Computed values

formula & symmetry & case & experimental value & method & remark & result \\
\hline
TiO2 & P42/nmc & on the lattice of HfO2 & unstrained TiO2 (phase not stated): band gap = 3.2 eV (pure) & hybrid DFT (HSE06) & - & calculated band gap 3.12 eV \\
ZrSSe & - & two-dimensional structure & - & DFT-PBE & - & lowest ω$_{opt}$(Γ) (< 0 if imaginary) 104.1 cm^-1 \\
PbLaScO4 & I4mm & +1.5% uniaxial strain along [001] & - & DFT-PBE & - & electron band mass 0.45 mₑ \\
alpha-germanium(IV) nitride & - & -1% biaxial strain in the (0001) plane & - & PET-OMat-S (machine-learned potential) & - & atomic volume 12.6 Å³ per atom \\
ordered GeS$_{0.5}$Se$_{0.5}$ & - & two-dimensional structure, +1% uniaxial strain in its plane, at right angles to a shortest lattice vector & - & CHGNet 0.3.0 (machine-learned potential) & doubtful: it relaxed to a cell whose proportions differ from the given one's by over 8%; without LO-TO splitting & highest-frequency Γ mode without LO–TO splitting 227 cm^-1 \\
BiAsSe$_{4}$ & I4$_{1}$/a & - & - & DFT-PBEsol & - & atomic volume 25.9 Å³ per atom \\
In2GaAsSb2 & C2 & C2 order with 56% unlike pairs & - & DFT-PBEsol & - & D(E) averaged from about 0.4 eV below to about 0.4 eV above E$_{F}$ 0.505 states/eV per atom; relative energy E$_{rel}$ (reference: Imm2 ordering) 6.069 meV atom⁻¹ \\
MgFe2O4 & I41/amd & -1.6% uniaxial strain along [100] & - & rigid-ion Morse (force field) & doubtful & strain energy 1.676 meV atom⁻¹; stress along the uniaxial loading direction (positive for tension) -3.243 GPa \\
ZnSnO$_{2}$ & P4mm & - & - & r2SCAN+rVV10 & doubtful & orientationally averaged effective hole mass (harmonic average) 1.084 mₑ \\
MgZnHF$_{3}$ & Cmcm & - & - & SevenNet-0 (machine-learned potential) & - & formation energy -2.08 eV per atom \\
AgNiSn$_{2}$ & P$\bar{3}$m1 & - & - & DFT-PBE & without LO-TO splitting & highest-frequency Γ mode without LO–TO splitting 194 cm^-1 \\
Ti$_{3}$Pt$_{2}$CuAl$_{6}$ & Imm2 & +3% biaxial strain in the (010) plane & - & EAM (force field) & - & strain energy 7.747 meV atom⁻¹; average of the two in-plane principal stresses (tension taken as positive) 2.223 GPa \\
YSc$_{2}$InN$_{4}$ & P1 & - & - & DFT (LDA) & - & orientationally averaged effective hole mass (harmonic average) 0.370 mₑ \\
MgO (magnesia) & P4$_{2}$/mnm & -1% uniaxial strain along [001] & unstrained MgO (Fm-3m): volume = 9.34 Å³/atom (diffraction) & DFT-PBE & - & atomic volume 12.7 Å³ per atom \\
ordered W$_{0.5}$Mo$_{0.5}$O$_{3}$ & Pmm2 & - & - & DFT-PBE & doubtful & shortest bond length from W to its first coordination sphere 1.764 Å \\
Ti$_{2}$Co$_{2}$GeSi & P$\bar{6}$ & +3% uniaxial strain along [0001] & - & DFT (r2SCAN) & - & D(E) averaged from about 0.4 eV below to about 0.4 eV above E$_{F}$ 0.650 states/eV per atom; strain energy 7.346 meV atom⁻¹; stress along the uniaxial loading direction (positive for tension) 6.385 GPa \\